Tl2PtSnSe4 (I4/mcm) by r2SCAN+rVV10 → enthalpy of formation -0.44 eV atom⁻¹
HfO2 (I4/mmm) by DFT (r2SCAN) → net spin moment 0.00 μB/atom
Sn4MgCs2 (No. 216) by DFT (r2SCAN) → volume 41.7 Å3/atom
Ni3Hg2F12 (No. 148) by r2SCAN+U → enthalpy of formation -1.85 eV atom⁻¹
SrEuC2O6 (No. 25) by DFT (r2SCAN) → enthalpy of formation -2.34 eV atom⁻¹
ZrSi2-type hafnium disilicide by DFT (r2SCAN) → volume 16.2 Å3/atom [observed: volume 16.23 Å³/atom (diffraction)]
SrSm2Al2O7 (I4/mmm) by DFT-PBE → volumetric mass density 6.55 g/cc, formation energy with respect to competing phases 9 meV/atom
ReVCl6 (No. 149) by r2SCAN+U → volume 24.8 Å3/atom
BaMoO3 (P4/mbm) by r2SCAN+U → current spin polarization P (maximized over direction) 0.0 %, largest altermagnetic band splitting 0.00 eV, mean altermagnetic spin-splitting energy ⟨ΔE⟩ 0.000 eV, E(lowest non-altermagnetic order) − E(lowest altermagnetic order) -131.6 meV per magnetic atom
Fe5Nb2O12 (R3) by r2SCAN+rVV10 (remark: the magnetic order is undecided) → net spin moment 0.00 μB/atom
Cu2K3O4 (No. 63) by DFT (r2SCAN) → volumetric mass density 3.46 g/cc, formation energy with respect to competing phases -29 meV/atom, cohesive energy 3.63 eV atom⁻¹
Na2AuAs (Cmcm) by DFT (r2SCAN) → incompressibility 34 GPa
Mn5SiC (No. 63) by DFT (r2SCAN) → max. atomic moment 3.68 μB, magnetization 0.80 T, Fermi-level spin polarization magnitude 24 %, ferromagnetic stabilization energy relative to the lowest competing magnetic order -121 meV per magnetic atom [observed: Mn5SiC (Cmc21): ordered moment 2.42 μB (for Mn, the largest of six sites, at 4 K, by neutron diffraction, on a powder), net moment 0.3 μB/atom (at 3 K, by magnetisation measurements, on a powder)]
copper silver selenide (No. 63) by DFT (r2SCAN) → formation energy with respect to competing phases 43 meV/atom
ordered SrSn0.5Si0.5O3 (No. 225) by r2SCANh → enthalpy of formation -2.75 eV atom⁻¹
YEuB2O6 (No. 225) by DFT (r2SCAN) → calculated bandgap 0.00 eV
SnB6 (No. 221), NM calculation by DFT-PBE → enthalpy of formation 0.17 eV atom⁻¹
Ni4Zn3Al (Im-3m) by DFT-PBE → volumetric mass density 7.86 g/cc, formation energy with respect to competing phases 14 meV/atom, cohesive energy 3.56 eV atom⁻¹, DOS(EF) 0.60 per eV per atom
Fe3As (No. 221) by DFT-PBE → volume 12.6 Å3/atom
Mo2WSe6 (No. 189) by an optimally tuned hybrid with spin-orbit coupling → calculated bandgap 1.59 eV
La2CI2 (No. 164) by DFT-PBE → volumetric mass density 5.17 g/cc, formation energy with respect to competing phases 209 meV/atom, cohesive energy 4.66 eV atom⁻¹
platinum triiodide (No. 15) by r2SCAN+rVV10 → volume 33.2 Å3/atom
Mn4Cu3LaO12 (No. 204) by PBEsol, Reuss's bound at 300 K → PBEsol-calculated K_Reuss at 300 K 191.5 GPa
LiScSn (P63/mmc) by DFT (r2SCAN) → volumetric mass density 4.65 g/cc, cohesive energy 3.54 eV atom⁻¹, DOS(EF) 0.423 per eV per atom
MnCuF6 (No. 13) by DFT (r2SCAN) → max. atomic moment 2.46 μB, magnetization 0.00 T, ferromagnetic stabilization energy relative to the lowest competing magnetic order -26 meV per magnetic atom
Zn2Na2O3 (No. 14) by DFT (r2SCAN) → volumetric mass density 4.20 g/cc, formation energy with respect to competing phases 6 meV/atom, cohesive energy 3.52 eV atom⁻¹
Mg4SiP4 (No. 215) by DFT (r2SCAN) → enthalpy of formation -0.35 eV atom⁻¹
PbHgBa (No. 194) by DFT (r2SCAN) → volume 35.6 Å3/atom
ordered ScPt2In0.5Al0.5 (No. 123) by DFT-PBE → incompressibility 148 GPa
Sn2Nb2Ta3Ti (No. 25) by DFT-PBE → enthalpy of formation -0.12 eV atom⁻¹
AgFeS2 (I-42d) by DFT (r2SCAN) → volumetric mass density 4.55 g/cc, formation energy with respect to competing phases -33 meV/atom, cohesive energy 3.80 eV atom⁻¹ [observed: density 4.53 g/cm³ (chalcopyrite)]
CrNbCl2F4 (C2/c) by r2SCAN+U → net spin moment 0.12 μB/atom